Calculated properties

formula & space group & experiment & method & result \\
\hline
CdIn2SnBi4 & I-42m & - & r²SCAN+rVV10 & shear modulus 15 GPa; Young's modulus 39 GPa \\
breyite (CaSiO3) & P-1 & volume 13.36 Å³/atom (diffraction) & DFT-r2SCAN & volume 12.5 Å³/atom \\